Simulation summary

Q: What does rev-vdW-DF2 give for SnGe3O4 in Pm?
A: The volume per atom is 16.7 Å^3/atom.

Task: estimate the GFN1-xTB (tight binding) result for In2GaAl2P5 in Cm.
Answer: polycrystalline shear modulus in the Voigt-Reuss-Hill approximation 33.07 GPa, E_Hill 85.88 GPa, Poisson's ratio (Hill) 0.298, Vickers hardness predicted by an empirical model 4.994 GPa, polycrystalline longitudinal sound velocity 5.641 km/s and vt (polycrystal) 3.024 km/s

Q: What does RPBE give for a 2D sheet of HfTeSe (remark: doubtful: the gap is so narrow that the bands may be crossed or inverted)?
A: The computed smallest direct gap is 0.852 eV.

Q: What does MACE-MPA-0 (machine-learned potential) give for InSbO2Te2 in Cmmm (remark: without LO-TO splitting)?
A: The highest Γ-point phonon frequency is 581 cm⁻¹.

Q: What does DFT (PBE) give for Ir3Ni3Cd8 in C2/m ((010) in-plane biaxial strain of +2.4%)?
A: The longest Ni bond length in the first coordination shell is 3.184 Å and the lattice strain Δd/d0 of the (010) planes is -2.639 %.

Q: What does DFT (LDA) give for PtNiGeSi in Pmn2_1 (+0.75% shear deformation between [100] and [010])?
A: The DOS(EF) is 0.311 states/eV per atom.

Q: What does DFT (PBEsol) give for Fe5Co in P-3m1 (remark: doubtful)?
A: The density of states N(E) averaged over approximately EF ± 0.2 eV is 1.466 states/eV per atom, the spin polarization ratio near the Fermi energy is -4.73 % and the maximum site-projected spin moment is 2.083 Bohr magnetons.

In the lab, Sr2MgMoO6 (P-1) shows a volume of 12.27 Å³/atom (diffraction).
Task: estimate the r2SCAN+D3(BJ) result for tetragonal Sr2MgMoO6.
Answer: volume per atom 12.2 Å^3/atom

Task: estimate the DFT (PBEsol) result for zircon-type HfSiO4 (+3.6% [100] uniaxial strain).
Answer: direction-averaged hole mass mh (harmonic mean) 2.250 m0

As measured, Ta2O5 (α (tetragonal)) at ambient pressure has a density of 8.37 g/cm³ (296 K).
Task: estimate the DFT (PBEsol) result for Ta2O5 in I4/mmm (at a pressure of 7.5 GPa).
Answer: lattice parameter along the a axis 5.221 Å, length of lattice vector c 9.248 Å, density 5.822 g/cm^3, mean distance to the closest neighbouring atom 1.880 Å, minimum first-shell distance around O 1.849 Å and longest O bond length in the first coordination shell 1.903 Å

Task: estimate the DFT (PBEsol) result for ordered PbSn0.5Ge0.5 in P-4m2.
Answer: single-crystal elastic constant C13 30.88 GPa, single-crystal elastic constant C33 51.77 GPa, single-crystal elastic constant C44 21.39 GPa, Poisson's ratio (Hill) 0.315, polycrystalline longitudinal sound velocity 2.862 km/s and vt (polycrystal) 1.488 km/s

Q: What does Stillinger-Weber (force field) give for Cd6S2Se3Te in P31m (-1.2% [0001] uniaxial strain)?
A: The strain energy per atom is 1.107 meV per atom and the uniaxial normal stress (compression negative) is -1.068 GPa.